Simulation summary

AM05 run on ZrPdHg2 (space group P4/mmm) (remark: doubtful) finished: ⟨vF⟩ = 3.687 10⁵ m/s
GGA-PBEsol run on TaIr3 (space group R-3m) finished: isotropic aggregate VS = 3.160 km s⁻¹, Debye temperature derived from elastic moduli = 426.9 K
GGA-PBEsol run on monoclinic WO3 (space group P21/c), +0.5% biaxial strain in the (010) plane finished: cell volume per atom = 13.8 Å^3/atom; vs observed: unstrained WO3 (P21/c): volume 13.24 Å³/atom (diffraction)
r²SCAN run on Y2MnZrS6 (space group R3), under biaxial strain of +1.6% in the (10-10) plane, other dimensions fixed finished: largest local magnetic moment (spin contribution) = 4.443 Bohr magnetons, strain-induced change in total energy = 5.439 meV atom⁻¹, average in-plane stress (tensile positive) = 2.364 GPa
AM05 run on BaLa2PdO5 (space group P4/mbm) (remark: doubtful) finished: harmonic average of the effective mass of holes over crystal directions = 3.575 mₑ
SOGGA run on Mn5FeCo4 (space group P4/mmm) finished: cell volume per atom = 10.9 Å^3/atom
PBEsol+DMFT run on TiCoCu (space group I4mm) finished: largest long-lived d-shell local moment in the paramagnetic state = 0.444 Bohr magnetons, largest equal-time local magnetic moment of any d shell = 1.623 Bohr magnetons, m*/m_band = 1.573
HSE06 run on Mg2NiCd (space group Fm-3m) finished: cell volume per atom = 17.1 Å^3/atom
r²SCAN run on La2Rh2PdSn3 (space group Amm2), -1% biaxial strain parallel to (001) finished: longest La–X distance (X = first-shell neighbor) = 3.607 Å, strain perpendicular to the (001) plane = 1.143 %
r²SCAN run on Mg2AlSi2 (space group Immm), uniaxial strain ∥ [010]: +0.8% finished: density of states within about 0.2 eV of the Fermi energy = 0.314 states/eV per atom, strain-induced change in total energy = 0.733 meV atom⁻¹, uniaxial tensile stress (negative in compression) = 1.474 GPa
GGA-PBEsol run on La5Ga4 (space group C2/m) finished: formation enthalpy = -0.52 eV per atom
HSE06 run on Hf2Pt2SSe7 (space group P3m1) (remark: doubtful: it includes the strain energy of another functional's geometry) finished: formation enthalpy = -1.03 eV per atom
r²SCAN run on La4SeS3O4 (space group Cm), under an applied pressure of 4 GPa finished: electron effective mass m* = 0.55 mₑ
GGA-PBEsol run on Sr5CaHg4 (space group P4/mmm) finished: cell volume per atom = 33.2 Å^3/atom
PET-OMat-S (machine-learned potential) run on In2Ga5N6Sb (space group R3m) finished: single-crystal elastic constant C11 = 195.2 GPa, single-crystal elastic constant C12 = 70.41 GPa, single-crystal elastic constant C13 = 22.42 GPa, single-crystal elastic constant C33 = 126.6 GPa, single-crystal elastic constant C44 = -0.06 GPa
HSE06 run on Ti2V6C4AsP3 (space group Cm) (remark: doubtful: it includes the strain energy of another functional's geometry) finished: formation enthalpy = -0.89 eV per atom
PBEsol+DMFT run on kotulskite (PdTe) (space group P6_3/mmc) finished: largest long-lived d-shell local moment in the paramagnetic state = 0.026 Bohr magnetons, largest equal-time local magnetic moment of any d shell = 0.747 Bohr magnetons, m*/m_band = 1.032
r²SCAN run on AlB2-type MgB2 finished: formation enthalpy = -0.19 eV per atom; vs observed: formation enthalpy -55.66 kJ/mol (calorimetry)
r²SCAN run on Hf2S (space group P6_3/mmc), uniaxial strain ∥ [1-100]: -1.6% finished: strain-induced change in total energy = 2.655 meV atom⁻¹, uniaxial tensile stress (negative in compression) = -2.705 GPa
HSE06 run on Ca2LaInS4 (space group P2/m), +1.2% biaxial strain parallel to (001) finished: calculated band-gap energy = 0.51 eV
MS0 run on C4H10F4GeS2 (space group P2_1/c), under an applied pressure of 4.5 GPa finished: electron effective mass m* = 2.48 mₑ
TASK run on orthorhombic URe2 finished: calculated band-gap energy = 0.00 eV
rVV10 run on C10H16N4O4 (space group P2_1/c) finished: cell volume per atom = 9.2 Å^3/atom; vs observed: volume 9.47 Å³/atom (100 K, diffraction)
r²SCAN run on FeCo15Ni4 (space group P4/mmm), under an applied pressure of 7.5 GPa finished: magnetic moment per atom = 1.62 Bohr magnetons per atom
MACE-MPA-0 (machine-learned potential) run on Zr2PdMn3Al2 (space group P3m1) finished: formation enthalpy = -0.26 eV per atom
GGA-PBEsol run on In3PSb2 (space group P4/mmm) finished: formation enthalpy = 0.14 eV per atom
LDA (VWN) run on Fe4Co2PdNi (space group P4mm) finished: magnetic moment per atom = 1.89 Bohr magnetons per atom
MACE-MPA-0 (machine-learned potential) run on Ir3CuAl6 (space group P3m1), under biaxial strain of +2% in the (0001) plane, other dimensions fixed finished: strain-induced change in total energy = 13.32 meV atom⁻¹, average in-plane stress (tensile positive) = 6.482 GPa
r²SCAN run on Sn4Ge2S3Te3 (space group P2/m), under an applied pressure of 4.5 GPa finished: calculated band-gap energy = 0.00 eV
PBEsol+DMFT run on SrCaCoMoO6 (space group I-4) finished: calculated band-gap energy = 1.49 eV
PET-OMat-S (machine-learned potential) run on C40 VSi2, uniaxial strain ∥ [0001]: +2% finished: cell volume per atom = 13.0 Å^3/atom; vs observed: unstrained VSi2 (P6422): volume 12.82 Å³/atom (diffraction)
ωB97X run on Cd5ZnSe5Te (space group P3) finished: calculated Eg^dir = 5.617 eV